DFT results

Calculations on Ti2Co2Pd2GaAl [P-4m2] with PET-OMat-S (machine-learned potential) yield a ΔHf of -0.6 eV/atom. Calculations on MnNi [Cmmm] with PET-OMat-S (machine-learned potential) yield an average volume per atom of 11 Å³/atom. As measured, MnNi (P4/mmm) has a volume of 11.89 Å³/atom (diffraction). With HSE06, we obtain for WAlO4 [C2/m] (-1.2% (001) biaxial strain) a length of lattice vector a of 8.996 Å, a b of 5.646 Å, a c of 4.610 Å, a density ρ of 7.803 g cm⁻³, an average distance from each atom to its closest neighbor of 1.891 Å and a d_min(Al–first shell) of 1.883 Å. Measurements on WAlO4 (C2/m) find a = 9.069, b = 5.705, c = 4.541 Å (X-ray diffraction, on the paper's own axes). Measurements on unstrained WAlO4 (C2/m) find a density of 7.69 g/cm³ (single crystal). Calculations on yttrium(II) oxide [Fm-3m] with r2SCAN+SOC yield a calculated E_gap of 0.0 eV. With r2SCAN, we obtain for LaFeN2 [P3121] an electronic density of states near the Fermi level (within about 0.4 eV) of 0.555 states/eV per atom, a spin polarisation near the Fermi level of -25.47 % and a maximum site-projected spin moment of 2.474 Bohr magnetons. Calculations on BaPdRhGe2 [C2] with MACE-MPA-0 (machine-learned potential) (remark: doubtful) yield an energy relative to the I-4m2 ordering of -17.87 meV per atom. With rev-vdW-DF2, we obtain for TiSTe [R-3m] an average volume per atom of 23 Å³/atom. Calculations on CaZrSeO6 [P312] with HSE06 yield a calculated Eg^dir of 4.098 eV and a harmonic mean of the directional hole effective masses of 5.566 m_0. With r2SCAN+D3(BJ)-ATM, we obtain for Pd8Sn3 [C2/m] (uniaxially strained by +4.5% along [100]) a calculated E_gap of 0.0 eV. Calculations on TiPdNi4 [F-43m] (uniaxially strained by -1.2% along [001]) with PET-OMat-S (machine-learned potential) yield an average volume per atom of 12 Å³/atom. Calculations on C7H8N4Te [P21] (-1% (010) biaxial strain) with HISS (remark: doubtful) yield an effective mass of electrons of 4.33 m_0. With HISS, we obtain for MnBGe [P21/m] (lattice parameters set to MnBSi values) (remark: doubtful) a calculated Eg^dir of 0.715 eV. Calculations on C18H10O4 [P-1] with rVV10 yield a calculated E_gap of 1.3 eV. Calculations on AgCu2Bi4 [R-3m] (at 3 GPa) with rMS-RPBEl yield an electronic density of states near the Fermi level (within about 0.2 eV) of 0.430 states/eV per atom. Calculations on YRu [P63/mmc] with r2SCAN-L yield an electronic density of states near the Fermi level (within about 0.2 eV) of 0.412 states/eV per atom, an average Fermi velocity of 6.677 10⁵ m/s and an energy per atom referenced to the CsCl-type structure of 32.57 meV per atom. With HSE06, we obtain for Mn2CoAl [F-43m] (+1.5% equibiaxial strain in (110), other strain components zero) a magnetic moment per atom of 2.0 Bohr magnetons per atom. In the lab, unstrained Mn2CoAl (F-43m) shows a saturation moment per atom of 0.515 μB (polycrystal, 5 K, SQUID VSM magnetisation). Calculations on Ta4RhAl [I422] with HSE12s yield an average volume per atom of 17 Å³/atom. With PBEsol, we obtain for AgGaSeSO8 [Cm] a strong optical absorption onset E_onset at 10 μm⁻¹ of 4.103 eV, a spectral reflectance at 589 nm of 11.77 %, a refractive index at 589 nm of 2.041, an extinction coefficient k at 589 nm of 0.073, a refractive index at 193 nm of 2.043 and an extinction coefficient k at 193 nm of 0.455. Calculations on Cd3SnPb2As3Sb3 [Cm] with r2SCAN+SOC yield an electronic density of states near the Fermi level (within about 0.4 eV) of 0.135 states/eV per atom. Calculations on CaYCo2Si [Imm2] with MS1 yield an electronic density of states near the Fermi level (within about 0.2 eV) of 0.515 states/eV per atom. Calculations on InScZnO4 [R3m] (+2% biaxial strain in the (0001) plane) with revTPSS yield an effective mass of electrons of 0.24 m_0. Calculations on ScBi2AlGaN5 [Cm] with PET-OMat-S (machine-learned potential) yield a minimum optical phonon frequency ω_min at the Γ point (imaginary modes negative) of 50.80 cm⁻¹. Calculations on CoPtNi3Al3 [Amm2] with HSE06 yield an average volume per atom of 12 Å³/atom. With MACE-MPA-0 (machine-learned potential), we obtain for InSnBi [Pnma] (+1% biaxial strain in the (010) plane) an E_strained − E_unstrained of 1.050 meV per atom and an average in-plane stress (tensile positive) of 0.559 GPa.